At the SCAN level, SrAuSi3 (space group I4mm) shows a lattice constant a of 4.389 Å and a lattice constant c of 9.811 Å. When it is measured, a = 4.409, c = 9.947 Å. According to r2SCAN-L, VCl3 (space group R-3) has a lattice constant a of 6.030 Å and a lattice constant c of 17.790 Å. Measurements on it find a = 6.01 Å (FeCl3 type, X-ray powder diffraction). At the B3LYP level, Pd2Al (space group Pnma) shows a lattice constant a of 5.635 Å, a lattice constant b of 4.060 Å and a lattice constant c of 7.899 Å. At the HSE06 level, chalcopyrite-type zinc silicon phosphide shows a lattice constant a of 5.403 Å and a lattice constant c of 10.461 Å. When it is measured, a = 5.4, c = 10.44 Å.